Simulation summary

SnZrHf$_4$N$_8$ (No. 38) by PET-OMAD-S (machine-learned potential) (remark: doubtful: the cell and its end members may not have kept one structure) → energy of mixing from Hf2ZrN4 and Hf2SnN4 in the Cmcm structure -6.926 meV/atom
Pt8Ni (I4/mmm), (001) surface, 7.7 Å film by optB88-vdW → work function 5.6 eV
TlPS$_3$ (No. 71) by GW (G0W0@r²SCAN) → calculated widest gap near the Fermi level 3.314 eV, calculated gap between filled and empty levels 3.314 eV
InCuCoNb(110) surface (No. 216), t$_{film}$ = 8.7 Å by r²SCAN+rVV10 → surface energy 2.1 J/m²
Bi$_2$HgCaBa(110) surface (No. 36), t$_{film}$ = 9.4 Å by HISS+SOC → ionization energy 4.0 eV
Pd$_3$Se$_2$ (No. 155), neutral Se self-interstitial, 45-site supercell, μ_Pd at the Pd-rich limit by MS-B86bl (remark: doubtful: it includes the strain energy of another functional's geometry) → formation energy 2.5 eV
MnFe2Co (P-6m2) by DFT-PBEsol → longitudinal speed of sound in a polycrystal 6.993 km/s, transverse speed of sound in a polycrystal 4.263 km/s, elastic Debye temperature 650.5 K
InGaN2 (P-4m2), C substituting for N (next to 4 In), 1 in 16 by DFT-r2SCAN → lattice constant a 3.333 Å, lattice constant c 9.668 Å, mean distance from the doped site to its 4 nearest neighbours 2.160 Å, change in volume per atom 0.464 %
MnRbO$_6$I (No. 149), neutral H interstitial, 27 atoms per supercell, pure elements as reference by DFT-HSE06 (remark: doubtful: it includes the strain energy of another functional's geometry) → formation energy 0.1 eV
TaHfSeTeS$_2$ (No. 6) by r²SCAN+rVV10 → lattice constant a 6.224 Å, lattice constant b 3.576 Å, lattice constant c 6.397 Å, density 7.360 g/cm³, mean distance to the nearest neighbour 2.565 Å, mean distance from Te to its 3 nearest neighbours 2.843 Å
SnPd$_5$(110) surface (No. 67), t$_{film}$ = 6.8 Å by DFT-PBEsol → work function 5.1 eV
germanium selenide, freestanding sheet by DFT (LDA) (remark: doubtful) → ionization energy 5.8 eV
Cd$_2$YSbO$_6$ (No. 146), neutral vacant Cd site (site 2 of 2), simulation box of 40 atoms by r²SCAN+D3(BJ)-ATM → calculated widest gap near the Fermi level 2.648 eV, calculated gap between filled and empty levels 0.000 eV
VScO$_3$ (No. 148) by AM05 (remark: doubtful: it includes the strain energy of another functional's geometry) → formation energy -2.9 eV per atom
Bi$_2$PbTe$_2$Se$_2$ (No. 10) by r²SCAN+rVV10 → volume 32 Å³ per atom
MoTaS$_3$Se (No. 156), As atom occupying a Se lattice site (next to 3 Ta), 1 out of 6 by r²SCAN+D3(BJ) → density of states within about 0.4 eV of the Fermi level 0.360 states/eV per atom
Ta8Ga (Immm) by DFT-PBEsol → density 16.06 g/cm³, mean distance to the nearest neighbour 2.818 Å, mean distance from Ga to its 8 nearest neighbours 2.816 Å
Nb$_2$HfC$_3$(10-10) surface (No. 164), t$_{film}$ = 8.3 Å by DFT-HSE06 → density of states within about 0.2 eV of the Fermi level 0.268 states/eV per atom
rhombohedral BaBiO3 (R-3) by DFT-r2SCAN → lattice constant a 6.196 Å, lattice constant c 14.96 Å; vs experiment: a = 6.179, c = 15.039 Å (diffraction)
eulytite (bismuth orthosilicate), Ag atom occupying a Si lattice site, 1 out of 6 by DFT-r2SCAN → mean distance from the doped site to its 4 nearest neighbours 1.994 Å, change in volume per atom 0.155 %
zinc-blende mercury selenide, Ca atom occupying a Hg lattice site, 1 out of 16 by DFT-r2SCAN → substitution energy -3.3 eV
Be2La2O5 (C2/c), Br substituting for O (site 3 of 4), 1 in 20 by DFT-HSE06 → calculated widest gap near the Fermi level 4.109 eV, calculated gap between filled and empty levels 1.007 eV, net spin moment of the cell 1 μB, largest spin moment on one atom 0.147 μB
SnSr$_2$Sb$_2$(100) surface (No. 127), t$_{film}$ = 12.3 Å by DFT-HSE06 (remark: doubtful: it includes the strain energy of another functional's geometry) → surface energy 0.3 J/m²
MgHgI2 (P63/mmc) by DFT-r2SCAN → calculated widest gap near the Fermi level 3.204 eV, calculated gap between filled and empty levels 3.204 eV
Ag$_2$SrLi$_2$P$_2$(10-11) surface (No. 166), t$_{film}$ = 3.7 Å by DFT-HSE06 → calculated band gap 0.6 eV
Ga$_2$PtCa (No. 63) by DFT-PBEsol → density of states within about 0.2 eV of the Fermi level 0.429 states/eV per atom
SnGa$_5$Ba$_5$ (No. 187), Sr atom occupying a Ba lattice site (14-fold site), 1 out of 15 by PET-OMAD-S (machine-learned potential) → substitution energy 0.0 eV
CuAlSe2 (R3m), Zn substituting for Al, 1 in 7 by DFT-r2SCAN → density of states within about 0.4 eV of the Fermi level 0.157 states/eV per atom
FeRbS$_2$ (No. 71), Mg atom occupying a Fe lattice site, 1 out of 8 by PET-OMat-S (machine-learned potential) → substitution energy -1.1 eV
copper molybdate-III (No. 2) by optPBE-vdW (remark: not the ground state) → largest spin moment on one atom 0.590 μB
SrCuSF (P4/nmm), As substituting for S, 1 in 8 by WC (remark: doubtful: it includes the strain energy of another functional's geometry) → substitution energy 1.9 eV
Hf3Zr3AuSb2 (P-62m), (10-10) surface, 20.0 Å film by DFT-PBEsol → surface energy 1.9 J/m²